First-principles data

Compound  Space group  System  expt.  Method  Calculated band gap [eV]
trigonal ordered GaTe0.25Se0.25S0.5  P3m1  -  -  GW (G₀W₀@PBEsol)  0.99
orthorhombic ordered Sn0.5Ge0.5Se  Pmc2_1  +1% uniaxial strain along [100]  -  HSE06@PBE  1.02
Na3SbAs2Cl2  Fmm2  at 3 GPa  -  PBE+D3(BJ)  0.00
rutile TiO2  P42/mnm  -  band gap 3.03 eV (rutile)  PBEsol  1.88
tetragonal Na2Zn2CSe  P4mm  -2.4% uniaxial strain along [001]  -  vdW-DF-cx  0.73
hexagonal Na2AlBC2  P-6m2  at 6 GPa  -  RPBE  0.00
triclinic ordered SnGeTe2.25S0.75  P1  -  -  HSE06  0.82
trigonal BaCl2  P-3m1  -  -  GW (G₀W₀@PBE)  7.31
LiSi2N3  Cmc21  +1.12% shear strain between [100] and [001]  unstrained LiSi2N3 (Cmc21): optical gap 6.4 eV (the energy of exciton creation, at an unstated temperature, by diffuse reflectance)  HSE06@PBE  6.54
trigonal Sc3C2Br  P-3m1  on the lattice of Sc3C2Cl  -  GW (G₀W₀@PBE)  0.83
hexagonal CdCl2  P6_3mc  -  CdCl2 (R-3m): band gap 6.4 eV (single crystal, near-normal-incidence reflectance)  WC  3.41
tetragonal Mg3Cu2O4Cl2  I4/mmm  at 3 GPa  -  r²SCAN  0.00
Zr5Se6Te4  P3m1  -  -  r²SCAN  0.00
orthorhombic ordered Ge0.5Si0.5O2  Cmmm  -1% biaxial strain in the (001) plane  -  GW (G₀W₀@PBE)  5.72
trigonal ordered CdSe0.5Te0.5  P3m1  -  -  GW (G₀W₀@PBE)  0.85
tetragonal ordered Sc0.5Al0.5N  P4/mmm  -  -  HSEsol  1.72